compound, symmetry, case, method, remark, result, experiment
CrFeSi2, Fm-3m, -, PET-OMat-S (machine-learned potential), -, V/N 11.3 Å3/atom, -
TiW, P4/mmm, -, DFT (LDA), -, calculated band-gap energy 0.00 eV, -
Na2S2Sr, P-3m1, -, MS0, doubtful, hole effective mass (harmonic mean over directions) 1.004 mₑ, -
Al2CrMnPt4, P4mm, -, DFT (r2SCAN), doubtful: it includes the strain energy of another functional's geometry, enthalpy of formation -0.82 eV/atom, -
CsICl6, R-3, -1.5% biaxial strain in the (0001) plane, DFT (r2SCAN), doubtful, electron effective mass m* 1.32 mₑ, -
LiAlSe2, I-42d, -, HSEsol, -, calculated smallest valence-to-conduction band gap at the same k-point 3.803 eV; hole effective mass (harmonic mean over directions) 0.544 mₑ, "LiAlSe2 (Pna21): band gap 3.6 eV (powder, optical band gap)"
HfO6TiZr, I4mm, -, MS-B86bl, doubtful: it includes the strain energy of another functional's geometry, enthalpy of formation -3.08 eV/atom, -
Ga4Mn5Zn, P4/mmm, -, SevenNet-0 (machine-learned potential), without LO-TO splitting, highest optical phonon frequency at Γ 228 cm⁻¹, -
C2H18CdN2O12S2, P-1, at 1.5 GPa, DFT (LDA), -, hole effective mass (harmonic mean over directions) 3.871 mₑ, -
C12H12Br4CuN2, P-1, at 2 GPa, DFT (LDA), -, electronic DOS in a window of about ±0.4 eV centered on the Fermi energy 0.083 states/eV per atom, -
Zr2IrRu3, R-3m, on the lattice of Zr2IrCo3, DFT (r2SCAN), -, calculated band-gap energy 0.00 eV, -
Mg5OSe4, Immm, -, evGW0@r2SCAN, -, calculated band-gap energy 2.97 eV, -